DFT results

r²SCAN run on Sm₂ErGa₂ in P4/mbm finished: volume = 26 Å³ per atom
HSE run on Er₂OS₂ in P2₁/c finished: volume = 19 Å³ per atom
r2SCAN+rVV10 run on K2Te3 in Pnma finished: volume = 37 Å³ per atom; vs measured: volume 38.32 Å³/atom (diffraction)
r²SCAN run on YTa₃N₆ in P2₁/m finished: volume = 11 Å³ per atom
r2SCAN+rVV10 run on Ba₄SnS₅ in I4/m finished: volume = 31 Å³ per atom
r²SCAN run on DyCu7Al5 in Imm2 finished: volume = 14 Å³ per atom
GGA-PBEsol run on ScZr₅N₆ in C2/m finished: volume = 12 Å³ per atom
r²SCAN run on UNiRu₂ in P4/mmm finished: volume = 15 Å³ per atom
r2SCAN+rVV10 run on ordered Cd₀.₂Zn₀.₈Te in I4̄ finished: volume = 29 Å³ per atom
r2SCAN+U run on In₃CrO₆ in R3̄ finished: volume = 12 Å³ per atom
r2SCANh run on Sr₈Bi₁₁SbO₃₈ in P2 finished: volume = 16 Å³ per atom
r²SCAN run on Ti₁₅TcS₃₂ in Cm finished: volume = 20 Å³ per atom
r²SCAN run on FeCuSn in P4/nmm finished: volume = 16 Å³ per atom
r²SCAN run on SrPdIn in Pnma finished: volume = 25 Å³ per atom
OFR2 run on Pd3Cu in I4/mmm finished: volume = 14 Å³ per atom
r²SCAN run on CaPt₃As in P4/nmm finished: volume = 18 Å³ per atom
HSEsol run on Ag₂CdSiS₄ in Pmn2₁ finished: volume = 22 Å³ per atom
r²SCAN run on Na2Ga2GeS6 in Fdd2 finished: volume = 24 Å³ per atom; vs measured: volume 23.31 Å³/atom (293 K, diffraction)
r²SCAN run on LaMnSi2 in Cmcm finished: volume = 20 Å³ per atom; vs measured: volume 18.86 Å³/atom (293 K, diffraction)
r2SCAN+rVV10 run on Sr₃WO₆ in P2₁/c finished: volume = 15 Å³ per atom
r²SCAN run on Pb₄Hf₃TeO₁₃ in R3m finished: volume = 15 Å³ per atom
r²SCAN run on Bi₄O₇ in C222₁, spin-restricted finished: volume = 16 Å³ per atom; vs measured: Bi4O7 (P-1): volume 15.47 Å³/atom (diffraction)
r2SCAN+U run on Mg₂WMoO₆ in P1 finished: volume = 11 Å³ per atom
r²SCAN run on K3Cu2Br6 in I4/mmm finished: volume = 30 Å³ per atom